Calculated properties

1. orthorhombic SiS2 (space group Ibam): r²SCAN+rVV10 E_f -0.7 eV atom⁻¹; vs experiment: formation enthalpy = -250 kJ/mol (298 K, thermochemical tables)
2. Cs2 Ge3 Mg1 Se8 (space group P212121): BLYP (remark: it relaxed far from the starting structure) a-axis lattice constant 7.990 angstrom, b-axis lattice constant 14.837 angstrom, unit-cell edge length c 18.583 angstrom; vs experiment: a = 7.663, b = 12.724, c = 17.772 Å (293 K, diffraction, on the paper's own axes)
3. Ba3 Ni1 O9 Ta2 (space group P-3m1): revPBE+D3 (remark: of the electrons alone, at long wavelengths) refraction index 2.31, refractive index anisotropy (Δn) 0.00724
4. TiFe (space group Pm-3m): r²SCAN0 a-axis lattice constant 3.100 angstrom; vs experiment: a = 2.97 Å (A2, probably ordered as B2 type)